{"formula": "La2Sn2O7", "sg": "P21/c", "xc": "HSE06", "computed lowest direct bandgap [eV]": 3.64, "experimental value": "La2Sn2O7 (pyrochlore, Fd-3m): band gap 4.3 eV"}
{"formula": "Ca3TeO6", "sg": "R-3", "xc": "HSE06", "computed lowest direct bandgap [eV]": 5.33, "theoretical density [g cm⁻³]": 4.06, "decomposition energy ΔEd (compound minus competing phases) [meV atom⁻¹]": -87}
{"formula": "Dy₂Te₄SO₁₄", "sg": "P1̄", "xc": "HSE06+D3", "remark": "4f levels left out", "computed lowest direct bandgap [eV]": 4.95, "bandgap calculated with spin–orbit coupling (SOC) [eV]": 4.87}
{"formula": "BaAgSeF", "sg": "P4/nmm", "xc": "HSE06", "computed lowest direct bandgap [eV]": 2.27, "bandgap calculated with spin–orbit coupling (SOC) [eV]": 2.16}
{"formula": "barium metasilicate (BaSiO₃)", "sg": "P2₁/c", "xc": "HSE06", "computed lowest direct bandgap [eV]": 6.49}
{"formula": "BiSiSe3", "sg": "P-31m", "xc": "HSE06+D3", "computed lowest direct bandgap [eV]": 1.16, "bandgap calculated with spin–orbit coupling (SOC) [eV]": 0.48, "theoretical density [g cm⁻³]": 6.11, "decomposition energy ΔEd (compound minus competing phases) [meV atom⁻¹]": -18}
{"formula": "Ca2ZnGe2O7", "sg": "P-421m", "xc": "r2SCAN", "computed lowest direct bandgap [eV]": 3.69}
{"formula": "K₂Sn₃O₇", "sg": "Pnma", "xc": "HSE06", "computed lowest direct bandgap [eV]": 3.58, "bandgap calculated with spin–orbit coupling (SOC) [eV]": 3.58}
{"formula": "NaAlTe₂", "sg": "I4̄2d", "xc": "HSE06", "computed lowest direct bandgap [eV]": 3.08, "bandgap calculated with spin–orbit coupling (SOC) [eV]": 2.90}
{"formula": "Tl₂SnO₃", "sg": "Pnma", "xc": "HSE06", "computed lowest direct bandgap [eV]": 1.99, "bandgap calculated with spin–orbit coupling (SOC) [eV]": 1.91}
{"formula": "Mg₂CdSe₃", "sg": "I4̄m2", "xc": "HSE06", "computed lowest direct bandgap [eV]": 2.81}
{"formula": "aluminum tetraoxycarbide (Al₄CO₄)", "sg": "Cmc2₁", "xc": "HSE06", "computed lowest direct bandgap [eV]": 5.35}
{"formula": "Mg4TeSe3", "sg": "R3m", "xc": "HSE06", "computed lowest direct bandgap [eV]": 2.44, "bandgap calculated with spin–orbit coupling (SOC) [eV]": 2.15, "theoretical density [g cm⁻³]": 3.41, "decomposition energy ΔEd (compound minus competing phases) [meV atom⁻¹]": 24}
{"formula": "digallium pentatelluride (Ga₂Te₅)", "sg": "C2/m", "xc": "HSE06", "computed lowest direct bandgap [eV]": 1.39, "bandgap calculated with spin–orbit coupling (SOC) [eV]": 1.15, "experimental value": "Ga2Te5 (I4/m): smallest direct gap 1.36 eV (film, optical absorption corrected for scattering)"}
{"formula": "FeSbTe", "sg": "P2₁/c", "xc": "HSE06", "computed lowest direct bandgap [eV]": 1.06, "bandgap calculated with spin–orbit coupling (SOC) [eV]": 0.74}
{"formula": "Ba₄VN₄", "sg": "P1̄", "xc": "HSE06", "computed lowest direct bandgap [eV]": 0.47, "bandgap calculated with spin–orbit coupling (SOC) [eV]": 0.37}
{"formula": "Sr₁₄Nb₆O₂₉", "sg": "P1", "xc": "HSE06", "computed lowest direct bandgap [eV]": 5.14, "theoretical density [g cm⁻³]": 4.88, "decomposition energy ΔEd (compound minus competing phases) [meV atom⁻¹]": 41}
{"formula": "SbAsTe₃", "sg": "Cmc2₁", "xc": "HSE06", "computed lowest direct bandgap [eV]": 0.46, "bandgap calculated with spin–orbit coupling (SOC) [eV]": 0.23}
{"formula": "NaCaAlSi₂O₇", "sg": "P2₁", "xc": "HSE06", "computed lowest direct bandgap [eV]": 6.74}
{"formula": "Ba₃SeO₆", "sg": "R3̄", "xc": "HSE06", "computed lowest direct bandgap [eV]": 4.82, "bandgap calculated with spin–orbit coupling (SOC) [eV]": 4.82, "theoretical density [g cm⁻³]": 6.21, "decomposition energy ΔEd (compound minus competing phases) [meV atom⁻¹]": 26}
{"formula": "strontium nitride (Sr₃N₂)", "sg": "Ia3̄", "xc": "HSE06", "computed lowest direct bandgap [eV]": 1.21, "bandgap calculated with spin–orbit coupling (SOC) [eV]": 1.18}
{"formula": "Ba₃Ga₃N₅", "sg": "C2/c", "xc": "HSE06", "computed lowest direct bandgap [eV]": 2.65}
{"formula": "Mg₅O₄(OH)₂", "sg": "P3̄m1", "xc": "HSE06", "computed lowest direct bandgap [eV]": 6.01}
{"formula": "Sr₂CuF₆", "sg": "Cmce", "xc": "HSE06", "computed lowest direct bandgap [eV]": 5.95, "bandgap calculated with spin–orbit coupling (SOC) [eV]": 5.54}